First-principles data

## LiNbOCl4 in No. 5
DFT-HSE06 results
theoretical minimum direct energy gap: 3.74 eV

## Si with 10% Ge, doped with 10^20.2 cm⁻³ Be, grown at 850 °C
VASP (PBEsol) results
log₁₀ of the valence-band hole concentration in cm⁻³: 18.73
log10 of the compensating charge density in cm⁻³: 15.99
thermodynamic supersaturation: 0.556 eV

## Co2NiGa3 in No. 160
DFT-r2SCAN results
theoretical density: 8.18 g/cm^3
E_hull (compound itself excluded from the hull): 39 meV/atom
energy of cohesion: 4.00 eV atom⁻¹
DOS(EF): 0.33 per eV per atom

## Ac4Rh3P in No. 221
r2SCAN+rVV10 results
theoretical density: 9.29 g/cm^3
E_hull (compound itself excluded from the hull): 162 meV/atom
energy of cohesion: 5.36 eV atom⁻¹
DOS(EF): 0.28 per eV per atom

## ThNH in No. 216
r2SCAN+rVV10 results
theoretical band gap Eg: 2.7 eV

## RbTlO2 in No. 166
DFT-r2SCAN results
electronic contribution to the dielectric constant from r2SCAN: 4.69

## RbAl(HPO3)2 in No. 164
DFT-r2SCAN results
EST(h⁺): 0.39 eV
energy of the self-trapped hole level above the valence band maximum: 1.56 eV

## Nb3Re in No. 225
DFT-r2SCAN results
theoretical band gap Eg: 0.0 eV

## BeUO4 in Cmcm, (110) surface
r2SCAN+rVV10 results
IP: 7.6 eV

## Ca2Ir(211) in No. 140
DFT-PBE results
surface energy γ: 0.7 J m⁻²

## La2OsZn in Fm-3m
r2SCAN+rVV10 results
total magnetic moment per atom: 0.0 μB per atom

## MgTe, doped with 10^17.62 cm⁻³ Li, grown at 1000 °C with anion share 0.95
VASP (PBEsol) results
log₁₀ of the valence-band hole concentration in cm⁻³: 16.92
solid solubility as log10(atoms/cm³): 21.48
thermodynamic supersaturation: -1.03 eV

## hexagonal SrNiO3 in No. 194
r2SCAN+U results
average volume per atom: 12 Å3/atom

## Pt5Si2 in No. 140, compare: mixture
DFT-PBEsol results
volume calculated with the PBEsol functional: 14.55 Å3/atom
PBEsol formation energy: -0.613 eV atom⁻¹

## GaN: GaN with 1 C, 1 O and 1 H added, and 2 Ga and 1 N removed, structure 7c5580
Our DFT code (PBEsol) results
ΔE vs. initial structure: -0.47 eV

## TiW2B4 in Pmma
DFT-r2SCAN results
theoretical band gap Eg: 0.0 eV

## WMo2O9(001) in No. 11
band alignment in G0W0 (on r2SCAN's bands) results
G0W0 ionization potential: 9.69 eV
G0W0 electron affinity of the most stable surface: 6.37 eV

## Li12MgTa4O17 in I4/m
r2SCAN+rVV10 results
theoretical density: 6.03 g/cm^3
E_hull (compound itself excluded from the hull): 47 meV/atom
energy of cohesion: 5.75 eV atom⁻¹

## ThN2H2(11-1) in No. 14
r2SCAN+rVV10 results
IP: 4.5 eV

## ThGa2(100) in No. 129
DFT-PBE results
work function: 3.5 eV

## BaSrAlGe in No. 156
r2SCAN+rVV10 results
average volume per atom: 37 Å3/atom

## 2H-CuAlO2
DFT-HSE06 results
enthalpy of formation: -2.2 eV atom⁻¹

## chabazite-type SiO2 with 10 sulfur bridges
Our DFT code (PBE-D3) results
refractive index (RI): 1.630
ε(0): 4.15
theoretical density: 1.76 g/cm^3

## Nd2Te5 in No. 63
r2SCAN+rVV10 results
theoretical density: 7.06 g/cm^3
E_hull (compound itself excluded from the hull): 2 meV/atom
DOS(EF): 0.18 per eV per atom

## KErTe2 in No. 166
r2SCAN+rVV10 results
enthalpy of formation: -1.6 eV atom⁻¹

## Mg2TiNi2 in No. 139
DFT-r2SCAN results
total magnetic moment per atom: 0.0 μB per atom

## LuSb2O4Cl in P4/mmm
DFT-r2SCAN results
Eb (hydrogenic donor): 4.01 meV
aB* of a hydrogen-like donor: 52.0 Å
effective static dielectric constant seen by a point charge: 35.2

## B2 TmMg in Pm-3m, (310) surface
DFT-r2SCAN results
surface energy γ: 1.2 J m⁻²

## B2 ZrPd in No. 221
r2SCAN+rVV10 results
enthalpy of formation: -0.6 eV atom⁻¹
observed: ZrPd (Cm): formation enthalpy -122.6 kJ/mol (high-temperature mixing calorimetry at 1400 K)

## TlHfTeSe in No. 156
r2SCAN+rVV10 results
average volume per atom: 30 Å3/atom

## TiNbSi3Sb in No. 63
DFT-r2SCAN results
average volume per atom: 16 Å3/atom

## WMo7N12(11-3) in No. 8
DFT-r2SCAN results
surface energy γ: 2.5 J m⁻²